Simulation summary

r2SCAN+rVV10 gives Ba2FeMoSe6 (I4/m) a net magnetic moment μ of 0.55 μB per atom.

rigid-ion Morse (force field) gives t-zirconium dioxide (+1.5% (110) biaxial strain) (remark: doubtful) an atomic volume of 11.3 A^3/atom. Experimentally, unstrained ZrO2 (P42/nmc) has a volume of 11.13 Å³/atom (diffraction).

PBEsol predicts that MnFePtNi (Pmmm) (remark: not the ground state) has a net magnetic moment μ of 1.40 μB per atom.

EAM (force field) gives face-centered cubic gold (-1.5% (001) biaxial strain) an energy relative to the unstrained structure of 1.818 meV per atom and a direction-averaged in-plane stress σip (positive for tension) of -1.204 GPa.

PBEsol predicts that CoNiAl2 (Cmmm) (+1% (001) biaxial strain) has an atomic volume of 11.6 A^3/atom.

PBE gives Hf3SnO8 (P-43m) an ε(0) of 36.2. In experiments on Hf3SnO8 (alloy, Pbcn), the static permittivity is 13 (dielectric measurement).

PBEsol predicts that CoPt2Ni3 (Cm) has a net magnetic moment μ of 0.75 μB per atom.

LDA gives Co6ZnGeC2 (P4/mmm) (+0.8% (001) biaxial strain) a lattice strain Δd/d0 of the (001) planes of -0.521 %.

PET-OMAD-S (machine-learned potential) gives L12 NbZn3 a formation enthalpy of -0.18 eV atom⁻¹.

LAK gives rosiaite-type calcium metaantimonate an atomic volume of 13.5 A^3/atom. Measurements on CaSb2O6 (P-31m) find a volume of 13.27 Å³/atom (294 K, diffraction).

PBE gives Ba2BiTaO6 (Pmm2) (+3% uniaxial strain along [001]) an atomic volume of 18.5 A^3/atom.

WC predicts that In2O3 (P-3m1) has a calculated band gap of 0.68 eV. In experiments on In2O3 (cubic, Ia-3), the band gap is 2.8 eV.

PBE gives Ag6AlBi (Pmm2) a formation enthalpy of 0.01 eV atom⁻¹.

Stillinger-Weber (force field) predicts that ordered Hg0.5Zn0.5S (P3m1) has an atomic volume of 22.3 A^3/atom.

PBE gives Sr2HfTiO6 (P4/mmm) (ε = +3% along [100], all other strain components zero) a me* of 0.63 m_0.

r2SCAN predicts that PbGeSi14 (P-4m2) has a density ρ of 3.294 g cm⁻³, an average nearest-neighbor distance of 2.377 angstrom, a unit-cell edge length a of 7.834 angstrom, a c of 5.529 angstrom and a mean bond length between the Pb site and its 4 nearest neighbours of 2.578 angstrom.